Simulation summary

Within PBEsol, orthorhombic AgGeNO [Pmmn] is found to have an atomic volume of 11.6 Å³ per atom.
Within r²SCAN, Ba2LaVO6 [Fm-3m] is found to have an atomic volume of 15.2 Å³ per atom.
hexagonal BaNi$_{2}$Cu$_{3}$ [P6/mmm] was studied in LDA, where its atomic volume equals 14.6 Å³ per atom.
orthorhombic Sr$_{2}$Mg$_{4}$Pt$_{2}$SnPb [Amm2] was studied in r²SCAN, where its atomic volume equals 25.0 Å³ per atom.
cubic Cs$_{2}$SrCdCl$_{6}$ [Fm$\bar{3}$m] (+0.8% biaxial strain in the (110) plane) was studied in mBEEF, where its atomic volume equals 33.8 Å³ per atom.
Within LDA, monoclinic stannane [C2/c] is found to have an atomic volume of 12.4 Å³ per atom.
tetragonal HfAsSb [P4/nmm] was studied in r²SCAN, where its atomic volume equals 22.1 Å³ per atom.
rhombohedral Hg$_{5}$SeTe$_{4}$ [R3m] was studied in LDA, where its atomic volume equals 32.7 Å³ per atom.
Within PET-MAD-S 1.6 (machine-learned potential), triclinic magnesium pyrovanadate [P$\bar{1}$] (-2% biaxial strain in the (010) plane) is found to have an atomic volume of 11.8 Å³ per atom. In the lab, unstrained Mg2V2O7 (P-1) shows a volume of 12.13 Å³/atom (diffraction).
Within MACE-MPA-0 (machine-learned potential), monoclinic CsRb$_{2}$Ir$_{3}$Se$_{6}$ [Cm] is found to have an atomic volume of 25.4 Å³ per atom.
Within HSE06, orthorhombic CdSnSTe [Pmm2] is found to have an atomic volume of 28.5 Å³ per atom.
SrPtSb-type BaPtAs was studied in rSCAN, where its atomic volume equals 26.3 Å³ per atom.
Within r²SCAN, V2Nb2CN3 [P4mm] is found to have an atomic volume of 9.9 Å³ per atom.
monoclinic Ca$_{2}$CdIBr$_{5}$ [Cm] (+2.4% uniaxial strain along [010]) was studied in HSE06+D3(BJ), where its atomic volume equals 31.5 Å³ per atom.
beta-cadmium diphosphide [P4$_{3}$2$_{1}$2] was studied in HSE06, where its atomic volume equals 23.4 Å³ per atom. When it is measured, the volume is 23.04 Å³/atom (diffraction).
RbCdSbBr3Cl3 [P1] (-0.8% uniaxial strain along [100]) was studied in r²SCAN, where its atomic volume equals 35.3 Å³ per atom.
Within SevenNet-0 (machine-learned potential), Ba2CuAuO4 [P4/mmm] is found to have an atomic volume of 17.9 Å³ per atom.
Within HSE06, rock-salt gallium nitride [Fm$\bar{3}$m] (+3% biaxial strain in the (110) plane) is found to have an atomic volume of 9.8 Å³ per atom. Measurements on unstrained GaN (P63mc) find a volume of 11.52 Å³/atom (diffraction).
Within PBEsol, orthorhombic YAgSe$_{2}$ [P2$_{1}$2$_{1}$2$_{1}$] is found to have an atomic volume of 23.7 Å³ per atom.
monoclinic TaNbPt$_{2}$Zn$_{8}$ [C2/m] was studied in PBEsol, where its atomic volume equals 14.5 Å³ per atom.
cinnabar (mercury sulfide) [P3$_{2}$21] was studied in r²SCAN+D3(BJ), where its atomic volume equals 24.1 Å³ per atom. Experiment gives it a volume of 23.55 Å³/atom (diffraction).
TaVTi4Ga2 [I4/mmm] (+2% biaxial strain in the (001) plane) was studied in SevenNet-l3i5 (machine-learned potential) (remark: doubtful: it relaxed to a cell whose proportions differ from the given one's by over 8%), where its atomic volume equals 16.3 Å³ per atom.
Within LDA, tetragonal SrMgAu$_{2}$ [P4/mmm] is found to have an atomic volume of 21.0 Å³ per atom.
Within r²SCAN, tetragonal Ir$_{5}$Pt [P4/mmm] is found to have an atomic volume of 14.4 Å³ per atom.
cubic TaRuCoCu [F$\bar{4}$3m] was studied in LDA, where its atomic volume equals 12.8 Å³ per atom.
cubic LuAl [Pm$\bar{3}$m] (+1.6% uniaxial strain along [001]) was studied in PBEsol, where its atomic volume equals 20.9 Å³ per atom.
tetragonal VNi$_{2}$Ga$_{3}$ [P4/mmm] was studied in PET-OMat-S (machine-learned potential), where its atomic volume equals 13.0 Å³ per atom.
Within HISS, Y6Cu2AlIn3 [I4mm] is found to have an atomic volume of 24.3 Å³ per atom.
Within PBEsol, BeCdGeS3O [P1] (+1% biaxial strain in the (010) plane) is found to have an atomic volume of 18.6 Å³ per atom.
Within HSE06, orthorhombic Ta$_{3}$W [Immm] is found to have an atomic volume of 17.5 Å³ per atom.
Al3BAs4 [R3m] was studied in optB88-vdW, where its atomic volume equals 21.2 Å³ per atom.
Within LAK, tetragonal Zn$_{5}$S$_{2}$Te$_{3}$ [I$\bar{4}$m2] is found to have an atomic volume of 25.9 Å³ per atom.